Calculated properties

cubic iron(II) aluminate (FeAl2O4) (Fd-3m); r2SCAN+rVV10; lattice constant a: 8.118 Å [experimental value: a = 8.135 Å (hercynite (spinel))]
monoclinic Na2Zn3(SeO3)4 (C2/c), using the r²SCAN-relaxed structure; PBE0; calculated least direct gap: 6.00 eV
orthorhombic LuCoC2 (Amm2); vdW-DF2; formation energy: -0.29 eV/atom
tetragonal Ba9SrTi10O30 (P4); r2SCAN+D3; formation energy: -3.46 eV/atom
cubic triiron silicide (Fe3Si) (Fm-3m); rVV10; bulk modulus: 203 GPa
cubic ytterbium hexaboride (YbB6) (Pm-3m); LAK; formation energy: -0.46 eV/atom
monoclinic gallium(II) telluride (C2/m); PBE+D3; volume: 29.6 Å³/atom [experimental value: volume = 29.94 Å³/atom (diffraction)]
rhombohedral BiSbTeSe2 (R3m); B3LYP (remark: it relaxed far from the starting structure); lattice constant a: 4.266 Å; lattice constant c: 43.291 Å [experimental value: a = 4.16, c = 29.41 Å (powder XRD of crushed crystals)]
andradite (Ca3Fe2Si3O12); PBEsol, at 300 K with vibrations, on the crystal relaxed again in that; volume: 11.1 Å³/atom [experimental value: volume = 10.97 Å³/atom (293 K, diffraction)]
cubic cadmium indium sulfide (CdIn2S4) (Fd-3m); r2SCAN; electronic permittivity: 6.37 [experimental value: electronic permittivity = 6.5]
hexagonal P4O10 (R3c); AM05; volume: 20.2 Å³/atom [experimental value: volume = 14.48 Å³/atom (diffraction)]
trigonal CaMg2Bi2 (P-3m1); RPBE; formation energy: -0.54 eV/atom
B6P (R-3m), on the r2SCAN structure; QSGW; calculated band gap: 3.66 eV [experimental value: band gap = 3.3 eV (boron carbide type, 300 K, indirect, E perpendicular to c, optical absorption)]
Co4Nb2O9 (P-3c1); PBE0; calculated least direct gap: 4.21 eV
orthorhombic NaBaP3O9 (P212121), using the r²SCAN-relaxed structure; HSE06; calculated band gap: 7.44 eV
orthorhombic Pb3(B3O7)(NO3) (Pnma); r2SCAN; formation energy: -1.74 eV/atom
orthoferrite TbFeO3; HSEsol; lattice constant a: 5.554 Å; lattice constant b: 7.551 Å; lattice constant c: 5.245 Å [experimental value: a = 5.602, b = 7.635, c = 5.326 Å (diffraction, on the paper's own axes)]
cubic gadolinium hexaboride (GdB6) (Pm-3m); rev-vdW-DF2 (remark: in its own antiferromagnetic order); magnetic moment: 0.00 μB/atom
antifluorite Rb2O (Fm-3m); revPBE+D3; volume: 26.4 Å³/atom [experimental value: volume = 25.52 Å³/atom (diffraction)]
Co2B (I4/mcm); PBEsol; lattice constant a: 4.901 Å; lattice constant c: 4.185 Å [experimental value: a = 5.016, c = 4.221 Å (C16 type)]
tetragonal CsAg5Te3 (P42/mnm); rVV10; formation energy: -0.26 eV/atom
cubic nickel disulfide; LDA; lattice constant a: 5.469 Å [experimental value: a = 5.687 Å]
cubic gadolinium gallium garnet (Gd3Ga5O12) (Ia-3d); r2SCAN+D3; lattice constant a: 12.340 Å [experimental value: a = 12.376 Å (garnet, high-purity stoichiometric)]
cubic tetraiodosilane (SiI4) (Pa-3); r2SCAN+rVV10, corrected for spin-orbit coupling; formation energy: -0.39 eV/atom [experimental value: formation enthalpy = -189.5 kJ/mol (298 K)]